First-principles data

| crystal | symmetry | system | method | remark | result | experiment |
|---|---|---|---|---|---|---|
| monoclinic HfN4VZr2 | Cm, no. 8 | +1.5% strain along [100], no Poisson relaxation | DFT-PBEsol | - | total magnetic moment per atom 0.00 Bohr magnetons per atom | - |
| rhombohedral Ir2Ni2Pt3 | R3m, no. 160 | keeping the Co2Pt3Ni2 lattice | DFT-PBEsol | - | mean nearest-neighbor separation 2.524 Å; average Ir-site bond length (12 nearest neighbors) 2.622 Å | - |
| HgGaC4N4S4 | I-4 | - | DFT (r2SCAN) | - | D_calc 2.788 g/cm³; mean nearest-neighbor separation 1.471 Å; unit-cell parameter a 11.09 Å; unit-cell parameter c 4.873 Å; average Ga-site bond length (4 nearest neighbors) 1.860 Å | - |
| PtAg3 | Pm-3m | - | EAM (force field) | - | V/N 15.9 Å³ per atom | - |
| tetragonal As2Ba2Cd2O | I4/mmm, no. 139 | - | MACE-MPA-0 (machine-learned potential) | - | E_f -0.98 eV atom⁻¹ | - |
| hexagonal C4SiTl4 | P63mc, no. 186 | - | SevenNet-l3i5 (machine-learned potential) | - | V/N 17.4 Å³ per atom | - |
| MgCd2ZnS4 | P-42m | - | DFT (r2SCAN) | - | E_f -1.07 eV atom⁻¹ | - |
| trigonal Cl6Hf2Li | P-31m, no. 162 | at a pressure of 0.5 GPa | OFR2 | - | theoretical bandgap energy 0.00 eV | - |
| tetragonal Al3FeSc4 | P4/mmm, no. 123 | biaxial ε∥ = +0.8%, (001) plane | DFT (r2SCAN) | - | theoretical bandgap energy 0.00 eV | - |
| NaAlAg2Cl6 | R3 | at 6 GPa | MACE-MPA-0 (machine-learned potential) | doubtful | bulk modulus B 57 GPa | - |
| hexagonal AsCl5 (arsenic(V) chloride) | P63/mmc, no. 194 | keeping the SbCl5 lattice | HSE06+D3 | - | average electron effective mass 0.71 mₑ | - |
| tetragonal Au3FeTi4 | P4/mmm, no. 123 | biaxial ε∥ = -1.5%, (110) plane | SevenNet-0 (machine-learned potential) | - | V/N 15.9 Å³ per atom | - |
| trigonal HfNbPtS6 | P3m1, no. 156 | biaxial ε∥ = -3%, (0001) plane | rev-vdW-DF2 | - | D(E) averaged from about 0.2 eV below to about 0.2 eV above EF 0.271 states/eV per atom; strain energy Es 22.29 meV atom⁻¹; mean in-plane normal stress in the tension-positive convention -6.054 GPa | - |
| tetragonal HfInLu | P4/nmm, no. 129 | - | WC | - | D(E) averaged from about 0.2 eV below to about 0.2 eV above EF 0.867 states/eV per atom | - |
| KMoOsO6 | P312 | - | DFT-PBEsol | doubtful | 589 nm reflectivity 10.30 %; refractive index at a wavelength of 589 nm 1.849; optical constant k at λ = 589 nm 0.358; refractive index at a wavelength of 193 nm 2.169; optical constant k at λ = 193 nm 0.685 | - |
| monoclinic C (carbon) | C2/m, no. 12 | -0.5% [100] uniaxial strain | SCC-DFTB (tight binding) | - | V/N 6.0 Å³ per atom | unstrained C (Fd-3m): volume 5.67 Å³/atom (293 K, diffraction) |
| monoclinic As2C2F12N2Te4 | P21/c, no. 14 | - | rVV10 | doubtful | orientationally averaged effective hole mass (harmonic average) 3.242 mₑ | - |
| rhombohedral CdPb2S4Sn | R3m, no. 160 | - | DFT-PBEsol | - | orientationally averaged effective hole mass (harmonic average) 0.270 mₑ | - |
| rhombohedral H4I4SeTe3Ti4 | R3m, no. 160 | - | SCAN+rVV10 | - | orientationally averaged effective hole mass (harmonic average) 0.840 mₑ | - |
| TaVIr2 | P4/mmm | P4/mmm order with 100% unlike pairs | SevenNet-l3i5 (machine-learned potential) | - | V/N 15.1 Å³ per atom | - |
| Ta7Co | Im-3m | - | DFT (r2SCAN) | - | bulk modulus B 204 GPa | - |
| trigonal AlB2N2P | P3m1, no. 156 | - | PET-OMAD-S (machine-learned potential) | - | lowest zone-centre optic mode frequency (negative when imaginary) 112.5 cm^-1 | - |
| tetragonal ordered PbCdSe0.5Te1.5 | I4/mmm, no. 139 | - | DFT (r2SCAN) | - | V/N 30.3 Å³ per atom | - |
| tetragonal GeTeTl2 | I-42d, no. 122 | - | DFT (r2SCAN) | - | D_calc 7.172 g/cm³; mean nearest-neighbor separation 2.763 Å; unit-cell parameter a 6.526 Å; unit-cell parameter c 13.24 Å; average Tl-site bond length (4 nearest neighbors) 2.851 Å | - |